Computed values

SiO2 (C2), -2% uniaxial strain along [010] / optB88-vdW / volume: 16.9 Å³/atom [expt.: unstrained SiO2 (P3221): volume 12.58 Å³/atom (298 K, diffraction)]
TiHfBa$_{2}$O$_{6}$ (#25) / DFT-LDA / volume: 13.3 Å³/atom
In$_{6}$SbAs$_{5}$ (#156) / GGA-PBE / volume: 30.6 Å³/atom
GaV$_{3}$Ta$_{3}$Ge (#146) / PET-OMAD-S (machine-learned potential) / volume: 15.0 Å³/atom
Ga$_{3}$Al$_{5}$N$_{8}$ (#81), -1.2% biaxial strain in the (100) plane / PBE+D4 / volume: 10.7 Å³/atom
NbZrTi$_{2}$Ge$_{2}$Si$_{6}$ (#21), -0.8% biaxial strain in the (010) plane / r2SCAN meta-GGA / volume: 15.0 Å³/atom
ZnMgO$_{2}$ (#156), P3m1 order with 17% unlike pairs / SevenNet-0 (machine-learned potential) / volume: 12.3 Å³/atom
NiPdGeSi (#6), +0.8% uniaxial strain along [100] / GGA-PBEsol / volume: 13.8 Å³/atom